Simulation summary

When a post-perovskite calcium stannate(110) slab (6.0 Å film) is calculated with optB86b-vdW, the valence band maximum below the vacuum level is 5.23 eV. As measured, CaSnO3 (Pnma) has an ionisation energy of 8.305 eV (film, 12 nm, in situ UPS).

We ran r2SCAN meta-GGA on an ordered In<sub>0.6</sub>Ga<sub>0.4</sub>P<sub>0.2</sub>Sb<sub>0.8</sub>(100) slab in Imm2 (8.8 Å film) and found that its valence band maximum below the vacuum level is 4.74 eV.

When a 2D form of ordered MoS<sub>1.5</sub>Te<sub>0.5</sub> in P2/m (3 layers) is calculated with HSE06+D3 (remark: doubtful), the valence band maximum below the vacuum level is 5.86 eV.

When an ordered Ca<sub>2</sub>NCl<sub>0.5</sub>I<sub>0.5</sub>(11-20) slab in R-3m (7.4 Å film) is calculated with HSE06 hybrid DFT, the valence band maximum below the vacuum level is 3.71 eV.

We ran r2SCAN meta-GGA on a 2D form of Mg<sub>2</sub>MnI<sub>6</sub> in P-31m (2 layers) and found that its valence band maximum below the vacuum level is 6.20 eV.

When a scheelite lutetium niobate(001) slab in I4<sub>1</sub>/a (10.7 Å film) is calculated with r2SCAN meta-GGA, the valence band maximum below the vacuum level is 7.66 eV.

We ran r2SCAN meta-GGA on a BaCdO<sub>2</sub>(001) slab in Pnma (11.9 Å film) and found that its valence band maximum below the vacuum level is 5.34 eV.

We ran HSE06 hybrid DFT on a LiCl<sub>2</sub>(100) slab in P-1 (10.5 Å film) and found that its valence band maximum below the vacuum level is 8.12 eV.

When a Pb<sub>4</sub>CdSTe<sub>4</sub>(11-20) slab in R-3m (6.6 Å film) is calculated with DFT (PBEsol), the valence band maximum below the vacuum level is 4.59 eV.

When the (110) surface of Mg2ZnS2Se in Cmc21 (6.0 Å film) is calculated with DFT (PBEsol), the valence band maximum below the vacuum level is 6.31 eV.

When a (100) slab of Al<sub>2</sub>S<sub>3</sub> (aluminum sulfide) in C2/m (14.9 Å film) is calculated with TM, the valence band maximum below the vacuum level is 6.24 eV.

We ran HSE06 hybrid DFT on the (110) surface of SnSi2Ge3 in C2/m (7.9 Å film, hydrogen-capped) and found that its valence band maximum below the vacuum level is 4.85 eV.

When a Fr<sub>2</sub>MgF<sub>4</sub>(100) slab in I4/mmm (4.2 Å film) is calculated with HSE06 hybrid DFT, the valence band maximum below the vacuum level is 7.54 eV.

We ran vdW-DF2 on the neutral bromine vacancy in a sheet of YHBrI (36-atom cell) (remark: doubtful) and found that its valence band maximum below the vacuum level is 4.41 eV.

We ran HSE06 hybrid DFT on a MgCd<sub>2</sub>Se<sub>3</sub>(010) slab in Imm2 (19.2 Å film) and found that its valence band maximum below the vacuum level is 6.56 eV.

We ran HISS on a KNa<sub>2</sub>Sb(110) slab in Fm-3m (10.9 Å film) and found that its valence band maximum below the vacuum level is 3.46 eV.